Computed values

Task: estimate the derived from a search for surface states (r²SCAN+rVV10) result for Mg$_7$AlSbTe$_7$ (Pmm2) (remark: may differ on a face or cut of like energy).
Answer: surface band gap as a percentage of the bulk gap at the semi-local level 94 %

Q: What does hybrid DFT (HSE06) give for Li$_{32}$Hf$_{16}$AsN$_{31}$ (P3m1)?
A: The computed electronic band gap E$_g$ with SOC included is 2.44 eV.

Q: What does DFT (r2SCAN) give for Sr2LaAlO5 (Ima2)?
A: The rigidity modulus is 62 GPa and the Young modulus is 156 GPa.

Q: What does hybrid DFT (HSE06) give for bixbyite indium(III) oxide?
A: The computed minimum direct band gap is 2.60 eV.
Experimentally, it has a band gap of 2.8 eV (cubic, direct).

Task: estimate the DFT (r2SCAN) result for the (010) surface of Ba6Ti5OS15 (C2221).
Answer: surface formation energy 0.5 J/m2

Q: What does DFT (PBEsol) give for MgCd$_2$BeTe$_4$ (I$\bar{4}$)?
A: The formation enthalpy is -0.5 eV/atom.

Q: What does r²SCAN+rVV10 give for Cs$_2$K$_2$MgIn$_2$As$_4$ (Pccm)?
A: The magnetic moment is 0.0 Bohr magnetons per atom.

Q: What does r²SCAN+rVV10 give for Ba$_2$PdGeSi$_2$ (Fmmm)?
A: The mass per unit volume is 5.46 g cm⁻³, the decomposition energy ΔE$_d$ (compound minus competing phases) is 6 meV per atom, the E$_{coh}$ is 4.45 eV/atom and the D(E$_F$) is 0.62 per eV per atom.

Q: What does RPBE give for a (0001)-oriented La$_5$Bi$_3$ surface (P6$_3$/mcm) (remark: on (0001), with the saddle 2.58 eV below the gas)?
A: The RPBE activation energy for N$_2$ dissociation from the gas phase is 0.00 eV.

Q: What does r²SCAN+rVV10 give for FeNiGa$_4$ (P4/mmm)?
A: The bulk modulus B is 117 GPa.

Q: What does DFT (r2SCAN) give for Zr$_3$NiSi$_3$ (Cmcm)?
A: The mass per unit volume is 6.02 g cm⁻³, the decomposition energy ΔE$_d$ (compound minus competing phases) is 12 meV per atom, the E$_{coh}$ is 6.06 eV/atom and the D(E$_F$) is 0.60 per eV per atom.

Task: estimate the hybrid DFT (HSE06) result for calcium metaborate (CaB$_2$O$_4$) (P2$_1$).
Answer: computed minimum direct band gap 8.39 eV, mass per unit volume 3.33 g cm⁻³ and decomposition energy ΔE$_d$ (compound minus competing phases) 47 meV per atom
Experimentally, CaB2O4 (calciborite, Pccn) has a density of 2.89 g/cm³ (calculated from X-ray cell).

Task: estimate the hybrid DFT (HSE06) result for SrGd$_{11}$Cu$_3$ThO$_{24}$ (P1).
Answer: mean atomic volume 14 Å³ per atom

Task: estimate the r²SCAN+rVV10 result for NaAgPdCl$_4$ (Pcca).
Answer: mass per unit volume 3.89 g cm⁻³, decomposition energy ΔE$_d$ (compound minus competing phases) 16 meV per atom and E$_{coh}$ 3.09 eV/atom

Task: estimate the r²SCAN+rVV10 result for orthorhombic lanthanum gallate (Pnma).
Answer: formation enthalpy -3.0 eV/atom

Q: What does band alignment in G0W0 (on r²SCAN's bands) give for a (310)-oriented Ba$_4$HfTi$_3$O$_{12}$ surface (I4mm) (remark: from the mean of two faces 0.7 eV apart; a learned potential puts a cut that couldn't be used 0.15 J/m² lower; the crystal distorts in a learned potential)?
A: The G₀W₀ ionization energy (IE) of the lowest-energy facet is 6.43 eV and the electron affinity from one-shot GW is 2.56 eV.

Q: What does hybrid DFT (HSE06) give for RbKLa$_2$S$_4$ (Pnma)?
A: The computed energy band gap is 3.5 eV.

Task: estimate the HSEsol result for Bi$_2$Mg$_{16}$Cd$_7$Te$_{23}$ (P1).
Answer: computed energy band gap 1.6 eV

Q: What does revTPSS give for MnFeB (Fmmm)?
A: The mass per unit volume is 7.69 g cm⁻³ and the D(E$_F$) is 0.83 per eV per atom.

Task: estimate the DFT (r2SCAN) result for LiSrYMg$_3$N$_4$ (P2$_1$/m).
Answer: bulk modulus B 114 GPa

Q: What does r²SCAN+rVV10 give for Mg$_{32}$InBi$_{26}$ (P$\bar{3}$1m)?
A: The bulk modulus B is 38 GPa.

Task: estimate the DFT (r2SCAN) result for K$_6$Si$_2$H$_5$S$_4$F (P1).
Answer: energy of the self-trapped hole level above the valence band maximum 3.47 eV and STH binding energy 1.18 eV

Task: estimate the DFT (PBEsol) result for Mn$_4$AuB$_4$ (Immm).
Answer: mass per unit volume 9.35 g cm⁻³, decomposition energy ΔE$_d$ (compound minus competing phases) 103 meV per atom and D(E$_F$) 0.51 per eV per atom

Task: estimate the PBEsol ΔSCF, scaled to measurement result for CaLaAlSiN$_4$ (P2$_1$).
Answer: est. first 4f-to-5d transition energy of Ce(III) in absorption 2.33 eV